We ran DFT-PBEsol on the (100) face of Sn₂TiZr [Pmn2₁, no. 31] (film 6.3 angstroms in thickness) and found that its calculated band gap is 0.0 eV.

When the (11-20) face of Cs₂O [R-3m, no. 166] (film 6.4 angstroms in thickness) is calculated with HSE06@PBE, the calculated band gap is 1.9 eV. As measured, Cs2O (R-3m) has a band gap of 2.1 eV (n-type, approximate).

When the (11-20) surface of Al4PAs2Sb [R3m] (10.2 Å film) is calculated with HSEsol, the calculated band gap is 1.1 eV.

When the (10-10) face of trigonal K₂GeF₆ (film 9.7 angstroms in thickness) is calculated with RPBE, the calculated band gap is 6.2 eV.

When ZnCo₃F₈ [P2/m, no. 10] is calculated with DFT-PBEsol, the calculated band gap is 0.3 eV.

We ran HSE06@PBE on the (100) face of AlIn₂Sb₃ [I-4m2, no. 119] (film 9.1 angstroms in thickness) and found that its calculated band gap is 1.2 eV.

We ran PBE0@PBE on a (110) surface slab of InP (t ≈ 8 Å, outermost P atoms replaced with Sb) and found that its calculated band gap is 1.7 eV.

When Nb2As3P [Cm] is calculated with r²SCAN+D3(BJ), the calculated band gap is 0.0 eV.

We ran DFT-PBE on the (100) face of Ta₂CaO₆ [P4₂/mnm, no. 136] (film 4.9 angstroms in thickness) and found that its calculated band gap is 3.4 eV. In the lab, bulk Ta2CaO6 (phase not stated) shows a band gap of 4.0 eV.

When Y2GeSiO7 [Cm] is calculated with DFT-PBEsol, the calculated band gap is 4.5 eV.

When the (010) surface of Ge5S2Te3 [Cm] (4.0 Å film) is calculated with HSE06@PBE, the calculated band gap is 2.0 eV.

We ran DFT-PBEsol on the (110) surface of NaAgO [I4/mmm] (19.9 Å film) and found that its calculated band gap is 1.4 eV.

When the (11-20) face of hexagonal MgCsCl₃ [P6₃/mmc, no. 194] (film 11.2 angstroms in thickness) is calculated with DFT-PBE, the calculated band gap is 4.6 eV. Experiment gives bulk MgCsCl3 (P63/mmc) a band gap of 8.5 eV.

When the (001) face of BiNaO₂ [C2/c, no. 15] (film 4.8 angstroms in thickness) is calculated with revPBE, the calculated band gap is 2.3 eV.

We ran DFT-HSE06 on Bi₄SeS₄Te [Cm, no. 8] and found that its calculated band gap is 0.9 eV.

When Ga₄P₂AsSb [Cm, no. 8] is calculated with HSE06@PBE, the calculated band gap is 1.0 eV.

When CdZnMg₈O₁₀ [C2/m, no. 12] is calculated with HSE06@PBE, the calculated band gap is 4.5 eV.

When a sheet of BAs [P-6m2] (4 layers) is calculated with vdW-DF2, the calculated band gap is 0.7 eV. When bulk BAs (cubic (zinc blende), F-43m) is measured, the band gap is 1.82 eV (single crystal, 300 K, UV-visible absorption).

When cubic Bi₂Pt is calculated with DFT-PBEsol, the calculated band gap is 0.0 eV. Measurements on Bi2Pt (Pa-3) find a band gap of 0 eV (a metal, no gap).

When the (10-10) surface of wurtzite AlAs [P63mc] (13.9 Å film) is calculated with DFT-HSE06, the calculated band gap is 2.2 eV. In experiments on bulk AlAs (F-43m), the band gap is 2.17 eV (indirect, approximate).

We ran HSE06@PBE on Sn₃GeF₈ [C2, no. 5] and found that its calculated band gap is 4.2 eV.

When the (11-20) face of TiSiC₂ [P6₃mc, no. 186] (film 6.4 angstroms in thickness) is calculated with DFT-PBEsol, the calculated band gap is 0.8 eV.

We ran revPBE on the (110) face of InSb (film 6.9 angstroms in thickness) and found that its calculated band gap is 0.2 eV. In the lab, bulk InSb (F-43m) shows a band gap of 0.17 eV (298 K, direct).

When ZrTiO4 [P2/c] is calculated with DFT-PBEsol, the calculated band gap is 2.8 eV. Experiment gives ZrTiO4 (alloy, Pbcn) a band gap of 3.65 eV (diffuse reflectance at room temperature).

We ran DFT-HSE06 on As₂Si₃O₉ [P6₃/m, no. 176] and found that its calculated band gap is 6.4 eV.

We ran DFT-HSE06 on CdAs [Pbca, no. 61] and found that its calculated band gap is 0.7 eV.

We ran DFT-r2SCAN on a (001) surface slab of InTe (t ≈ 9 Å, outermost In atoms replaced with Zn) and found that its calculated band gap is 0.0 eV.

When a two-dimensional crystal of Al₂MgH₈ [P-3m1, no. 164] (1-layer) is calculated with PBEsol+D3(BJ), the calculated band gap is 4.6 eV.

We ran HSEsol on Ga₄GeS₈ [C2/m, no. 12] and found that its calculated band gap is 1.4 eV.

When a two-dimensional crystal of Cr₂VSe₂Te₄ is calculated with DFT-r2SCAN, the calculated band gap is 0.0 eV.

When the (10-10) face of ZrN [P6₃/mmc, no. 194] (film 11.1 angstroms in thickness) is calculated with DFT-PBEsol, the calculated band gap is 0.0 eV. Experiment gives bulk ZrN (phase not stated) a band gap of 0 eV (metallic, no gap).

We ran HSE06@PBE on the (010) face of Bi₂Pb₂Te₅ [Cm, no. 8] (film 9.5 angstroms in thickness) (remark: doubtful: the step to a band edge, which was taken from another method's bands, may not hold here) and found that its calculated band gap is 0.8 eV.